Calculated properties

| Compound | Symmetry | Case | Method | Remark | Volume [Å³ per atom] | experiment |
|---|---|---|---|---|---|---|
| lead(II) zirconate | P4mm, No. 99 | - | LDA | - | 14.1 | PbZrO3 (Pbam): volume = 14.27 Å³/atom (100 K, diffraction) |
| TlFe3Te3 | P6_3/m, No. 176 | +1% strain applied along the [0001] axis | PBEsol | - | 21.7 | unstrained TlFe3Te3 (P63/m): volume = 22.84 Å³/atom (diffraction) |
| B4Ge | R-3m, No. 166 | - | LAK | - | 9.9 | - |
| sodium metaantimonite | P4mm, No. 99 | (110) biaxial strain, ε = +1% | PBEsol | doubtful | 15.2 | - |
| GaInPSb | Pmm2, No. 25 | (100) biaxial strain, ε = -2.4% | SevenNet-l3i5+D3(BJ) (machine-learned potential) | - | 26.2 | - |
| Mn2CsP2 | I4/mmm, No. 139 | (001) biaxial strain, ε = +0.8% | PBEsol | - | 20.6 | unstrained Mn2CsP2 (I4/mmm): volume = 23.87 Å³/atom (diffraction) |
| Ag3Sb | Pmm2, No. 25 | +1% strain applied along the [001] axis | PBEsol | - | 18.9 | unstrained Ag3Sb (Pmm2): volume = 18.93 Å³/atom (diffraction) |
| Ga2Al3Sb5 | Imm2 | - | PET-OMAD-S+D3(BJ) (machine-learned potential) | - | 27.9 | - |
| Ni2V3Sm | P6/mmm, No. 191 | - | PBE | - | 15.9 | - |
| 27R-carborundum | - | -1.6% strain applied along the [1-100] axis | PBEsol | - | 10.2 | unstrained SiC (27-layer polytype, R3m): volume = 10.34 Å³/atom (diffraction) |
| HgZnSSe | Pmm2, No. 25 | (001) biaxial strain, ε = -1.5% | MACE-MPA-0 (machine-learned potential) | - | 24.9 | - |
| T1-phase NaNbO3 | Cmcm | - | r2SCAN | - | 11.8 | NaNbO3 (Pbcm): volume = 11.92 Å³/atom (diffraction) |
| elemental rhodium | Fm-3m, No. 225 | at 6 GPa | PBEsol | - | 13.2 | Rh (Fm-3m) at ambient pressure: volume = 13.75 Å³/atom (diffraction) |
| matlockite (PbFCl) | P4/nmm, No. 129 | - | r2SCAN | - | 20.4 | volume = 20.40 Å³/atom (diffraction) |
| Sr2ZrTiO6 | P4/mmm | - | PBEsol | - | 13.0 | - |
| Ti3HfO8 | P3m1, No. 156 | - | GFN1-xTB (tight binding) | - | 22.9 | - |
| Sc2In2Al3N7 | R3m | - | CHGNet 0.3.0 (machine-learned potential) | - | 10.6 | - |
| ZnMg3O4 | Pm-3m, No. 221 | (001) biaxial strain, ε = +1.6% | LDA | - | 9.5 | - |
| tetragonal tungstia | P4/ncc, No. 130 | - | MACE-MPA-0 (machine-learned potential) | - | 14.4 | volume = 13.74 Å³/atom (diffraction) |
| Ho6Ni2Ga | Immm | - | PBE | - | 24.1 | - |
| HfS2 | Pa-3 | - | PET-MAD-S 1.6+D3(BJ) (machine-learned potential) | - | 20.3 | - |
| RuCo2NiSi8 | Pmmm | - | PET-OMat-S (machine-learned potential) | - | 13.6 | - |
| PbCdPSb | R3m, No. 160 | - | PET-OMAD-S (machine-learned potential) | - | 31.4 | - |
| CrNbCN | P3m1, No. 156 | (11-20) biaxial strain, ε = +3% | SevenNet-l3i5 (machine-learned potential) | - | 10.4 | - |
| Ga2In3As5 | R3m, No. 160 | - | LDA | - | 25.5 | - |
| Ni5Fe | P-3m1, No. 164 | -1.2% strain applied along the [0001] axis | PBE | - | 10.9 | - |
| ZnCd2S2Se | P3m1 | - | LDA | - | 23.4 | - |
| HgCdBr4 | P-4m2, No. 115 | (001) biaxial strain, ε = +0.75% | PBE+D3 | - | 33.8 | - |
| silicon(IV) oxide | P2_12_12_1, No. 19 | (100) biaxial strain, ε = -0.75% | Vashishta (force field) | - | 13.4 | unstrained SiO2 (P212121): volume = 15.57 Å³/atom (diffraction) |
| GeSi2O6 | C2, No. 5 | - | rigid-ion Morse (force field) | - | 13.7 | - |
| Mo3WS6Se2 | Pm, No. 6 | +1% strain applied along the [010] axis | PBE+D3(BJ) | - | 18.0 | - |
| zinc metagermanate ilmenite | - | - | r2SCAN | - | 9.9 | - |